formula	space group	system	functional	result	measured
Ir3Pd	Pmmn	-	PBEsol+SOC	density of states within about 0.2 eV of the Fermi level 1.432 states/eV per atom	-
triclinic C6H4S4	P-1	at 1 GPa	HSE06+D3(BJ)	volume 13.1 Å³/atom	C6H4S4 (P-1) at ambient pressure: volume = 14.46 Å³/atom (100 K, diffraction)